DFT results

Ta₂GaC MAX phase, biaxially strained by -1.2% in the (0001) plane by r2SCAN+rVV10 => mean atomic volume 13.9 Å^3/atom
Mg2CdSc6In3 in C2/m, -1.2% biaxial strain in the (100) plane by HISS => mean atomic volume 22.0 Å^3/atom
LuSc3S4F4 in I4mm, +2.25% biaxial strain in the (110) plane by PBEsol => mean atomic volume 14.1 Å^3/atom
skippenite (Bi2Se2Te) in R-3m by r2SCAN+rVV10 => mean atomic volume 30.9 Å^3/atom [lab value: volume = 29.43 Å³/atom (diffraction)]
orthorhombic Sc₃AsS₂ in Immm, No. 71 by r2SCAN => mean atomic volume 18.7 Å^3/atom
1T-niobium disulfide by rev-vdW-DF2 => mean atomic volume 19.2 Å^3/atom
rhombohedral KCoSe₂ in R3̄m, No. 166 by PET-OMat-S (machine-learned potential) => mean atomic volume 21.8 Å^3/atom
trigonal Co₂Sn₂Si in P3̄m1, No. 164 by HISS => mean atomic volume 16.0 Å^3/atom
trigonal ZrVBr₆ in P3̄1m, No. 162, at 4.5 GPa by SevenNet-l3i5+D3(BJ) (machine-learned potential) => mean atomic volume 24.8 Å^3/atom
tetragonal MgZnO₂ in P4̄m2, No. 115, at 1.5 GPa by PBEsol => mean atomic volume 11.7 Å^3/atom
orthorhombic In₄As₃Sb in Amm2, No. 38 by LDA => mean atomic volume 29.2 Å^3/atom
alpha-boron in R3̄m, No. 166, biaxially strained by +1.2% in the (0001) plane by PBEsol => mean atomic volume 7.3 Å^3/atom [lab value: unstrained B (R-3m): volume = 7.32 Å³/atom (diffraction)]
tetragonal Cd₉Li in P4/mmm, No. 123 by SOGGA => mean atomic volume 19.9 Å^3/atom
tetragonal PtPd₂Al in I4/mcm, No. 140 by PBEsol => mean atomic volume 14.3 Å^3/atom
orthorhombic V₃Cr₂W₇ in Immm, No. 71, biaxially strained by +1.2% in the (100) plane by HSE12s => mean atomic volume 14.4 Å^3/atom
tetragonal Hf₂Mo in I4/mmm, No. 139 by PBEsol => mean atomic volume 19.1 Å^3/atom
tetragonal Cs₂TiI₂Br₄ in I4/mmm, No. 139 by LDA => mean atomic volume 32.9 Å^3/atom
C15 TaCr₂, uniaxially strained by +2% along [111] by BEEF-vdW => mean atomic volume 14.0 Å^3/atom [lab value: unstrained TaCr2 (P63/mmc): volume = 14.11 Å³/atom (diffraction)]
tetragonal Y₃Ru₂Zn in P4/mmm, No. 123 by PBEsol => mean atomic volume 20.0 Å^3/atom
Sr5Sb2OTe in P4/mmm by r2SCAN+rVV10 => mean atomic volume 32.2 Å^3/atom
tetragonal LaRu₂Si₂B in P4/mmm, No. 123 by PBEsol => mean atomic volume 15.3 Å^3/atom
Sn7Ge4Si in P3m1, +1.6% biaxial strain in the (0001) plane by MACE-MPA-0 (machine-learned potential) => mean atomic volume 30.3 Å^3/atom
tetragonal BeCdSn₂Sb₄ in I4̄, No. 82 by r2SCAN => mean atomic volume 31.4 Å^3/atom
zinc blende mercury selenide in F4̄3m, No. 216 by Stillinger-Weber (force field) => mean atomic volume 28.2 Å^3/atom [lab value: volume = 27.98 Å³/atom (diffraction)]
B8As7P in P3m1 by PET-MAD-S 1.6 (machine-learned potential) => mean atomic volume 13.5 Å^3/atom
hexagonal Ti₂Sn in P6₃/mmc, No. 194, biaxially strained by -1.5% in the (0001) plane by r2SCAN-L => mean atomic volume 17.8 Å^3/atom [lab value: unstrained Ti2Sn (P63/mmc): volume = 17.81 Å³/atom (diffraction)]
LaFeSi3 in Fmm2 by HSE06 => mean atomic volume 16.7 Å^3/atom
cubic MgYPdAu in F4̄3m, No. 216 by PBEsol => mean atomic volume 19.2 Å^3/atom
CeScSi in I4/mmm, -3% biaxial strain in the (001) plane by PBEsol => mean atomic volume 21.7 Å^3/atom [lab value: unstrained CeScSi (I4/mmm): volume = 24.26 Å³/atom (diffraction)]
monoclinic Cu₂ZnGeSe₃Te in Cm, No. 8 by HSE06 => mean atomic volume 23.4 Å^3/atom
cubic Cu₃In in Pm3̄m, No. 221 by PET-OMAD-S (machine-learned potential) => mean atomic volume 13.6 Å^3/atom
monoclinic Cs₂Au₂Zn₂Te₃Se in Cm, No. 8 by r2SCAN+D4 => mean atomic volume 32.9 Å^3/atom